At the r2SCAN meta-GGA level, orthorhombic Ti2AlO5 in Cmcm shows a formation energy from the elements of -3.25 eV per atom.
According to r2SCAN meta-GGA, the (20-1) facet of monoclinic Au7Cu5 in C2/m (remark: perhaps lowered by a distortion) has a γ_surf of 1.11 J/m².
According to r2SCAN meta-GGA, monoclinic InCdF5 in C2/c has a magnetization M of 0.00 μB per atom.
As measured, Cd4RbAs3 (R-3m) has a volume of 26.70 Å³/atom (200 K, diffraction). At the r2SCAN meta-GGA level, rhombohedral Cd4RbAs3 in R-3m shows a V/N of 27.3 Å^3/atom.
At the HSEsol level, trigonal SnZn17Mg18Se18S18 in P3m1 shows a formation energy from the elements of -1.18 eV per atom.
At the GW (G0W0 from r2SCAN) level, Li2TiSiO5 in P4/nmm shows a calculated E_gap of 6.45 eV.
At the r2SCAN+rVV10 level, cubic AlCuEr2 in Fm-3m shows a bulk modulus of 77 GPa.
According to r2SCAN meta-GGA, the neutral Ni vacancy (V_Ni) in cubic AlTaNi2 in Fm-3m has a change in net spin moment caused by a single vacancy of 0.00 μB.
In experiments on B4C (R-3m), the band gap is 2.09 eV (optical measurements). According to r2SCAN meta-GGA, monoclinic B4C in Cm has a calculated minimum vertical gap between the valence and conduction bands of 3.48 eV.
At the r2SCAN+rVV10 level, rhombohedral Bi8Se3 in R-3m shows a bulk modulus of 37 GPa.
According to the study of doping limits (r2SCAN, against HSE06's band edges), tetragonal TiCaLi2O4 in I-42m has an EC − EF at the n-type doping limit of 0.73 eV and a p-type doping limit relative to the valence band maximum of 0.93 eV.
At the r2SCAN meta-GGA level, Ag2ZnSiTe4 in I-4 shows a formation energy from the elements of -0.23 eV per atom.